Ag2Cr2O7 in P-1, W substituting for Cr (site 1 of 2), 1 in 8
functional: HSE
remark: doubtful: the cells may differ in a second way, such as a distortion that only some of them made, so their differences needn't come from the stated change
calculated widest band gap in the vicinity of the Fermi level: 2.330 eV
calculated occupied-unoccupied gap: 2.330 eV

hexagonal lithium peroxide in P63/mmc, no. 194
functional: B3PW91
calculated widest band gap in the vicinity of the Fermi level: 4.631 eV
calculated occupied-unoccupied gap: 4.631 eV
measured: optical gap = 3.0 eV (powder, 295 K, UV/Vis diffuse reflectance)

alpha-PbO2-type tin dioxide in Pbcn, no. 60, Ca incorporated on the Sn sublattice (Ca_Sn), 1/8 substitution
functional: HSE
calculated widest band gap in the vicinity of the Fermi level: 1.646 eV
calculated occupied-unoccupied gap: 1.176 eV
net magnetic moment of the simulation cell (spin only): 2 Bohr magnetons
maximum atom-resolved spin moment: 0.702 Bohr magnetons
measured: SnO2 (Pbcn): band gap = 3.74 eV (film, optical transmission)

Al4PAs3 in I-42m, neutral Al-on-As antisite (site 2 of 2), 64-atom cell
functional: HSE06+SOC
calculated widest band gap in the vicinity of the Fermi level: 0.354 eV
net magnetic moment of the simulation cell (spin only): 1.998 Bohr magnetons
maximum atom-resolved spin moment: 0.165 Bohr magnetons
maximum absolute site-resolved orbital moment m_orb: 0.079 Bohr magnetons

YGe2TaO8 in I-4m2, no. 119, neutral Ge monovacancy (V_Ge) (site 1 of 2), calculated in a cell of 36 atoms
functional: r²SCAN
calculated widest band gap in the vicinity of the Fermi level: 2.266 eV
calculated occupied-unoccupied gap: 1.182 eV

In2GaP3 in Pmn21, no. 31
functional: HSE
calculated widest band gap in the vicinity of the Fermi level: 1.651 eV
calculated occupied-unoccupied gap: 1.651 eV

Cd4Zn3SeTe6 in R3m, no. 160, neutral Cd monovacancy (V_Cd) (site 1 of 4), calculated in a cell of 42 atoms
functional: GGA-PBEsol
calculated widest band gap in the vicinity of the Fermi level: 0.278 eV
calculated occupied-unoccupied gap: 0.000 eV

RbScTe2 in P63/mmc, no. 194, neutral Rb self-interstitial (Rb_i), calculated in a cell of 32 atoms
functional: HSE
calculated widest band gap in the vicinity of the Fermi level: 1.673 eV
calculated occupied-unoccupied gap: 0.000 eV

InAl3P4 in Pc, neutral Al-on-In antisite, 32-atom cell
functional: GGA-PBEsol
calculated widest band gap in the vicinity of the Fermi level: 1.712 eV
calculated occupied-unoccupied gap: 1.712 eV

Hg3As2Cl2 in P-1, P substituting for As, 1 in 10
functional: TPSSh
calculated widest band gap in the vicinity of the Fermi level: 1.534 eV
calculated occupied-unoccupied gap: 1.534 eV

β-lead dioxide, vanadium incorporated on the Pb sublattice, 1/8 substitution
functional: HSE
calculated widest band gap in the vicinity of the Fermi level: 0.466 eV
calculated occupied-unoccupied gap: 0.000 eV
measured: undoped PbO2 (β, P42/mnm): optical gap = 1.7 eV

InAl2N3 in R3, no. 146, neutral Al monovacancy (V_Al) (site 2 of 2), calculated in a cell of 24 atoms
functional: DD-PBE0
remark: doubtful
calculated widest band gap in the vicinity of the Fermi level: 0.969 eV

kesterite Ag2ZnGeSe4, Ga incorporated on the Ge sublattice (Ga_Ge), 1/5 substitution
functional: vdW-DF-cx
calculated widest band gap in the vicinity of the Fermi level: 0.236 eV
calculated occupied-unoccupied gap: 0.000 eV

Ba3CaTe4 in P2/c, no. 13, neutral Ar interstitial (Ar_i), calculated in a cell of 32 atoms
functional: DD-r²SCANH
calculated widest band gap in the vicinity of the Fermi level: 2.642 eV
calculated occupied-unoccupied gap: 2.642 eV

RbPtO6I in P312, no. 149, neutral Pt self-interstitial (Pt_i), calculated in a cell of 27 atoms
functional: HSE
calculated widest band gap in the vicinity of the Fermi level: 1.595 eV
calculated occupied-unoccupied gap: 1.595 eV

2H-YCuO2, P incorporated on the Cu sublattice (P_Cu), 1/8 substitution
functional: sX-LDA
calculated widest band gap in the vicinity of the Fermi level: 1.857 eV
calculated occupied-unoccupied gap: 1.857 eV
net magnetic moment of the simulation cell (spin only): 2 Bohr magnetons
maximum atom-resolved spin moment: 0.703 Bohr magnetons
measured: undoped YCuO2 (phase not stated): optical gap = 3.5 eV